Crystal; Symmetry; System; Theory; Remark; Result; observed
Cs3AuGe4; Pmmn, #59; -1% [010] uniaxial strain; PET-OMAD-S (machine-learned potential); -; cell volume per atom 35 Å³/atom; unstrained Cs3AuGe4 (Pmmn): volume 35.69 Å³/atom (diffraction)
ScBiSe3; P21/m; -; SevenNet-l3i5 (machine-learned potential); -; lowest optical phonon frequency at Γ (imaginary shown as negative) 35.69 cm^-1; -
W2GaC; P63/mmc, #194; -; HSE; without LO-TO splitting; ω_max(Γ) 654 cm^-1; -
Ge7Sn; P-43m, #215; -; SCAN; -; average DOS within approximately ±0.2 eV of the Fermi level 0.026 states/eV per atom; -